Calculated properties

Within r²SCAN+rVV10, Ba2AgP [Fm-3m, cubic] is found to have a volume of 30.4 Å³ per atom.
Within HSEsol, Cs4LiSn8TeI2Cl17 [P1, triclinic] is found to have a volume of 33.4 Å³ per atom.
Within r2SCAN, Al8Hf3N12 [P31m, trigonal] is found to have a volume of 11.5 Å³ per atom.
Within r2SCAN, Hf3SiO8 [I-42m, tetragonal] is found to have a volume of 10.6 Å³ per atom.
Within r²SCAN+rVV10, LiSc4Ru3Rh3Sb4 [P-43m] is found to have a volume of 17.1 Å³ per atom.
In experiments on Nb2CS2 (P-3m1), the volume is 15.82 Å³/atom (diffraction). 1T-Nb2CS2 [P-3m1] was studied in vdW-DF-cx, where its volume equals 15.7 Å³ per atom.
Measurements on Bi2WO6 (Pca21) find a volume of 13.55 Å³/atom (diffraction). Within r2SCAN, Bi2WO6 [C2/c] is found to have a volume of 14.8 Å³ per atom.
In experiments on TlGaTe2 (I4/mcm), the volume is 30.48 Å³/atom (diffraction). Within r2SCAN, TlGaTe2 [I4/mcm, tetragonal] is found to have a volume of 31.8 Å³ per atom.
Experimentally, BeI2 (Ibam) has a volume of 34.29 Å³/atom (diffraction). BeI2 [Fdd2, orthorhombic] was studied in r2SCAN, where its volume equals 37.8 Å³ per atom.
AuGe5Te4 [R-3m, rhombohedral] was studied in r2SCAN, where its volume equals 24.7 Å³ per atom.
CeFe4Sb12 skutterudite was studied in r2SCAN, where its volume equals 22.4 Å³ per atom.
Within HSE06, Li2Be2SiS5 [P1, triclinic] is found to have a volume of 16.9 Å³ per atom.
Ge3As4 [Pnma, orthorhombic] was studied in HSE06, where its volume equals 29.9 Å³ per atom.
Be2AsP [P212121, orthorhombic] was studied in r2SCAN, where its volume equals 14.4 Å³ per atom.
Within r2SCAN, Pb8MnTi7O24 [P4mm, tetragonal] is found to have a volume of 12.9 Å³ per atom.
As measured, Sn2Ta2O7 (Fd-3m) has a volume of 13.04 Å³/atom (diffraction). Within HSEsol, Sn2Ta2O7 [Fd-3m] is found to have a volume of 13.3 Å³ per atom.
As measured, BaGaSiH (P3m1) has a volume of 21.11 Å³/atom (diffraction). BaGaSiH [R3m, rhombohedral] was studied in HSE06+D3, where its volume equals 20.6 Å³ per atom.
When RbCuO (I4/mmm) is measured, the volume is 22.04 Å³/atom (diffraction). Within r²SCAN+U, RbCuO [I4/mmm, tetragonal] is found to have a volume of 21.8 Å³ per atom.
Ge6S7 [Cmcm, orthorhombic] was studied in r²SCAN+D4, where its volume equals 24.6 Å³ per atom.
CsNaIn2Te4 [P4/mcc] was studied in r²SCAN+rVV10, where its volume equals 34.5 Å³ per atom.
SiSe [Cmcm] was studied in rev-vdW-DF2, where its volume equals 20.9 Å³ per atom.
Within PBEsol, CaIn5Pb2 [P4/mmm, tetragonal] is found to have a volume of 26.7 Å³ per atom.
Within r2SCAN, LuScIr2 [Fm-3m, cubic] is found to have a volume of 17.6 Å³ per atom.
Within r2SCAN, CuSbTe2 [P63mc, hexagonal] is found to have a volume of 28.5 Å³ per atom.